DFT-HSE06 run on monoclinic GaAl2P3 in Cc finished: cell volume per atom = 20.5 A^3/atom
DFT-r2SCAN run on orthorhombic YMoN2 in Pnma finished: cell volume per atom = 12.0 A^3/atom
r2SCAN+rVV10 run on Ti5Te4 in I4/m finished: cell volume per atom = 22.4 A^3/atom [experiment: volume 21.65 Å³/atom (diffraction)]
r2SCAN+rVV10 run on Heusler Co2TiSn in Fm-3m finished: cell volume per atom = 13.8 A^3/atom [experiment: volume 13.96 Å³/atom (diffraction)]
DFT-r2SCAN run on AlF3 in Cmcm finished: cell volume per atom = 12.2 A^3/atom [experiment: volume 12.36 Å³/atom (diffraction)]
DFT-r2SCAN run on tetragonal YAu2 in I4/mmm finished: cell volume per atom = 20.9 A^3/atom
r2SCAN+rVV10 run on orthorhombic Y4SnTe3 in Cmmm finished: cell volume per atom = 29.4 A^3/atom
DFT-r2SCAN run on orthorhombic Y2AsO in Pmmn finished: cell volume per atom = 21.0 A^3/atom
DFT-r2SCAN run on monoclinic Na3CdIn in P21/m finished: cell volume per atom = 25.8 A^3/atom
r2SCAN+rVV10 run on monoclinic Hg2CdS3 in Cc finished: cell volume per atom = 25.4 A^3/atom
DFT-r2SCAN run on sphalerite ZnTe finished: cell volume per atom = 28.6 A^3/atom [experiment: volume 28.08 Å³/atom (diffraction)]
DFT-r2SCAN run on tetragonal RbCuMnS2 in I-4m2 finished: cell volume per atom = 21.4 A^3/atom
DFT-r2SCAN run on Co2CrGa in Fm-3m finished: cell volume per atom = 11.4 A^3/atom [experiment: volume 12.23 Å³/atom (diffraction)]
r2SCAN+U run on NiSn(BO3)2 in R-3 finished: cell volume per atom = 9.5 A^3/atom
DFT-r2SCAN run on rhombohedral YInO3 in R-3 finished: cell volume per atom = 13.7 A^3/atom [experiment: YInO3 (P63cm): volume 13.86 Å³/atom (diffraction)]
DFT-r2SCAN run on trigonal K3DySb2O6 in P-3m1 finished: cell volume per atom = 18.7 A^3/atom